DFT results

We ran DFT-PBEsol on a Sb substitutional on S (Sb(S)) (site 2 of 3) in Mg2Pb4S3Se3 [P1] (1 in 6) and found that its ΔE_sub is 2.10 eV.
When a La substitutional on Sr (La(Sr)) (20-fold site) in SrCu3 [C2/m] (1 in 9) is calculated with DFT-PBEsol, the mean density of states in a window of roughly ±0.4 eV centred on E_F is 0.478 states/eV per atom.
When CsPbI2Br [Cmc21] is calculated with PET-OMAD-S (machine-learned potential), the E_form is -1.23 eV per atom.
When a neutral P-on-As antisite defect (P(As)) (site 1 of 2) in ordered NbAs0.375P0.625 [Cmm2] (32-atom cell) is calculated with DFT (r2SCAN), the mean density of states in a window of roughly ±0.4 eV centred on E_F is 0.250 states/eV per atom.
We ran DFT (r2SCAN) on Ni7PdSe8 [P-3m1] and found that its density is 7.625 g cm⁻³, its mean NN distance is 2.470 angstrom, its lattice parameter a is 7.356 angstrom, its cell parameter along the c axis is 5.340 angstrom, its mean bond length at the Pd site for 8-fold coordination is 2.613 angstrom and its mean bond length at the Ni site for 8-fold coordination is 2.540 angstrom.
When a neutral Cu vacancy (V(Cu)) in CsCuC2 [P4_2/mmc] (32-atom cell, from the pure elements) is calculated with DFT (LDA) (remark: doubtful: it includes the strain energy of another functional's geometry), the formation energy is 3.59 eV.
We ran PBEsol+D3(BJ) on a Ga substitutional on In (Ga(In)) in a sheet of indium(II) sulfide (1 in 18) and found that its ionisation energy is 6.10 eV.
We ran hybrid DFT (HSE06) on Pd6AlSn2(10-10) surface [P-62m] (12.1 Å film) and found that its mean density of states in a window of roughly ±0.2 eV centred on E_F is 0.284 states/eV per atom.
We ran DFT (LDA) on Te substituting for Ag in chalcopyrite AgGaS2 [I-42d] (10% Te) and found that its net spin magnetic moment per cell is 1 μB and its highest spin moment of any atom is 0.275 μB.
We ran hybrid DFT (HSE06) on Hf5Ir3 [P6_3/mcm] and found that its mean density of states in a window of roughly ±0.4 eV centred on E_F is 0.697 states/eV per atom.
When Ag3SF2(010) surface [Immm] (9.8 Å film) is calculated with DFT-PBEsol, the E_surf is 0.41 J/m².
When a neutral Mo-on-Rh antisite defect (Mo(Rh)) in HfZrMoRh [P4mm] (32-atom cell, from the pure elements) is calculated with r2SCAN+SOC (remark: doubtful: it includes the strain energy of another functional's geometry), the formation energy is 2.13 eV.
When Cu2CdSiS4 [I-42m] is calculated with HISS, the average electron effective mass is 0.24 m₀.
When a neutral Fe vacancy (V(Fe)) in BaFeP [P4/nmm] (24-atom cell) is calculated with DFT-PBEsol, the mean density of states in a window of roughly ±0.4 eV centred on E_F is 0.844 states/eV per atom.
We ran PET-MAD-S 1.6+D3(BJ) (machine-learned potential) on cesium calcium tribromide(100) surface [Cmcm] (6.4 Å film) and found that its E_surf is 0.42 J/m².
When ordered Sc2Te1.75Se1.25 [Pm] is calculated with PET-MAD-S 1.6 (machine-learned potential), the atomic volume is 24.7 Å³/atom.
We ran DFT-PBEsol on TiFe2Al(110) surface [Fm-3m] (8.1 Å film) and found that its mean NN distance is 2.439 angstrom, its slab thickness d between the centres of the outermost atoms is 6.375 angstrom and its minimum nearest-neighbour distance is 2.414 angstrom.
We ran DFT-PBEsol on Ni2Cu [I41/amd] and found that its magnetic moment is 0.29 μB per atom.
When Mn9Fe3Co2Ge2 [Pm] is calculated with DFT (r2SCAN) (remark: doubtful), the mean bond length at the Fe site for 8-fold coordination is 2.513 angstrom and the mean bond length at the Mn site for 8-fold coordination is 2.517 angstrom.
We ran DFT (LDA) on BaIr4Si4 [I4/m] and found that its calculated energy gap is 0.00 eV.
When a neutral O vacancy (V(O)) (site 3 of 5) in Fe9O10 [P-1] (38-atom cell) is calculated with hybrid DFT (HSE06) (remark: not the ground state), the mean density of states in a window of roughly ±0.4 eV centred on E_F is 0.063 states/eV per atom, the spin polarization near the Fermi level is -95.16 %, the net spin magnetic moment per cell is 74 μB and the highest spin moment of any atom is 3.986 μB.
We ran PBEsol+D3(BJ) on Sr4SbTe2Cl [I4/mmm] and found that its calculated energy gap is 1.42 eV.
We ran vdW-DF2 on an Ag substitutional on Mg (Ag(Mg)) (site 1 of 2) in Mg3Cd3Zn2S8 [P-4] (1 in 6) and found that its ΔE_sub is 3.91 eV.
We ran EV93 on NiTi2O5(001) surface [Cmcm] (4.9 Å film) and found that its magnetic moment is 0.25 μB per atom.
When CsPrS2 [R-3m] is calculated with DFT-PBEsol (remark: doubtful), the mean density of states in a window of roughly ±0.2 eV centred on E_F is 1.615 states/eV per atom.
When neutral interstitial Cl (Cl(i)) in β-technetium(III) chloride (32-atom cell) is calculated with vdW-DF-cx, the mean density of states in a window of roughly ±0.4 eV centred on E_F is 0.668 states/eV per atom.
When a Ge substitutional on Si (Ge(Si)) in wurtz-stannite Ag2CdSiS4 (1 in 4) is calculated with B3PW91, the calculated maximum gap around the Fermi energy is 2.425 eV and the calculated energy of the lowest unoccupied state relative to the highest occupied state is 2.425 eV. When undoped Ag2CdSiS4 (Pmn21) is measured, the band gap is 2.56 eV (powder, diffuse reflectance).
When Zr substituting for Ti in TiSiC2 [P63mc] (1 in 8) is calculated with hybrid DFT (HSE06), the calculated maximum gap around the Fermi energy is 1.857 eV and the calculated energy of the lowest unoccupied state relative to the highest occupied state is 1.857 eV.
We ran AM05 on a (110)-oriented film of Pd4AuCu (about 12 Å thick, with Li for the outermost Au) and found that its calculated energy gap is 0.00 eV.
We ran hybrid DFT (HSE06) on a neutral Y vacancy in Y2ZnIn [Fm-3m] (32-atom cell, from the pure elements) (remark: doubtful: it includes the strain energy of another functional's geometry) and found that its formation energy is 2.08 eV.
When MnAg6Pt2 [Immm] is calculated with PBEsol+DMFT, the maximum long-time d-shell magnetic moment in the paramagnetic phase is 3.991 μB and the largest instantaneous d-shell magnetic moment is 4.066 μB.
We ran DFT-PBEsol on a Mg substitutional on In (Mg(In)) in InSnSb [P6_3mc] (12.5% Mg) and found that its mean density of states in a window of roughly ±0.4 eV centred on E_F is 0.361 states/eV per atom.